Calculated properties

Calculations on NaBaSF (P4/nmm) (+1.2% uniaxial strain along [001]) with r2SCAN meta-GGA (remark: without LO-TO splitting) yield a highest-frequency Γ mode without LO–TO splitting of 321 cm^-1.

With MS0, we obtain for HfZrVN₂ (R3m, No. 160) a formation energy of -1.3 eV per atom.

With DFT (PBEsol), we obtain for VMnRu₂ (P4/mmm, No. 123) a bulk modulus B0 of 258 GPa.

With DFT-LDA, we obtain for RuRh (P4/mmm, No. 123) a density of states within about 0.4 eV of the Fermi energy of 1.050 states/eV per atom.

With G0W0+BSE, we obtain for NaInZrF₆ (P312, No. 149) a lowest direct exciton binding energy of 1.280 eV, an EX (lowest bright state) of 6.393 eV and an index of refraction at 589 nm (excitons included) of 1.592.

Calculations on Cu₂ZnI₃Cl (Cm, No. 8) with HSE06 hybrid DFT yield an effective mass of electrons of 0.27 m0.

Calculations on ordered In₀.₅Al₀.₅S (Cm, No. 8) with DFT-LDA yield an atomic volume of 23 Å^3/atom.

With r2SCAN+rVV10, we obtain for YSc2Rh3Ni6 (C2/m) an atomic volume of 14 Å^3/atom.

With DFT-LDA, we obtain for PbSiTeO₆ (P312, No. 149) (fixed PbGeTeO₆ cell) a calculated smallest valence-to-conduction band gap at the same k-point of 2.162 eV.

With MACE-MPA-0+D3(BJ) (machine-learned potential), we obtain for Li₂ScBS₄ (I4̄, No. 82) (fixed Li₂AlBS₄ cell) a softest optical mode frequency at q = 0 (negative if unstable) of 83.98 cm^-1.

With HSE06 hybrid DFT, we obtain for Sc₃GeSe₂ (Immm, No. 71) (uniaxial [100] strain of -1.5%) a density of states within about 0.2 eV of the Fermi energy of 0.255 states/eV per atom, a strain energy of 1.916 meV per atom and a σ (uniaxial, tension positive) of -1.957 GPa.

Calculations on TaVWRu (P4mm, No. 99) (-4.5% [110] uniaxial strain, lateral dimensions fixed) with WC yield a density of states within about 0.2 eV of the Fermi energy of 0.505 states/eV per atom and a mean Fermi speed of 3.580 10⁵ m/s.

With HSE06 hybrid DFT, we obtain for Cd₃S₂Te (Imm2, No. 44) a calculated energy band gap of 1.4 eV.

With TASK, we obtain for NiSiO₃ (R3̄, No. 148) (fixed NiGeO₃ cell) a highest spin moment of any atom of 1.717 μ_B.

Calculations on K2Rb2SSe (P4mm) with HSE06 hybrid DFT yield a density of 2.707 g/cm3, an average nearest-neighbour interatomic distance of 3.169 angstrom, a cell parameter a of 5.109 angstrom, a c of 8.465 angstrom and a mean bond length between the Rb site and its 12 nearest neighbours of 3.683 angstrom.

Calculations on ordered Ge₀.₆₂₅Si₀.₃₇₅ (Cm, No. 8) ((010) in-plane biaxial strain of +2%) with Tersoff (force field) (remark: without LO-TO splitting) yield a highest-frequency Γ mode without LO–TO splitting of 429 cm^-1.

With r2SCAN meta-GGA, we obtain for L12 TaRh₃ (Pm3̄m, No. 221) (uniaxial [110] strain of -1.2%) an atomic volume of 14 Å^3/atom. In experiments on unstrained TaRh3 (Pm-3m), the volume is 14.38 Å³/atom (diffraction).

With DFT (PBEsol), we obtain for CaB2O4 (Cccm) (remark: without LO-TO splitting) a highest-frequency Γ mode without LO–TO splitting of 1233 cm^-1.

Calculations on RbFeSe₂ (I4̄m2, No. 119) with WC (remark: not the ground state) yield a density of states within about 0.2 eV of the Fermi energy of 0.948 states/eV per atom, a mean Fermi speed of 2.797 10⁵ m/s, a near-EF spin polarization of -31.53 % and a highest spin moment of any atom of 2.097 μ_B. When RbFeSe2 (C2/c) is measured, the ordered moment is 2.66 μB (for Fe, moment perpendicular to chain).

Calculations on NbMo₂ (Cmmm, No. 65) (fixed WMo₂ cell) with r2SCAN meta-GGA yield a calculated energy band gap of 0.0 eV.

With PET-OMAD-S (machine-learned potential), we obtain for SrZn2GaGe (I4mm) an atomic volume of 20 Å^3/atom.

With DFT (PBEsol), we obtain for PbCdSSe (C2/m, No. 12) a bulk modulus B0 of 64 GPa.

With DFT (PBEsol), we obtain for Cu₂HgSiSTe₂Se (Cm, No. 8) a bulk modulus B0 of 61 GPa.

Calculations on NaAlSi (P4/nmm) with MS2 yield a calculated energy band gap of 0.0 eV. Experimentally, it has a band gap of 0 eV (a metal, no gap).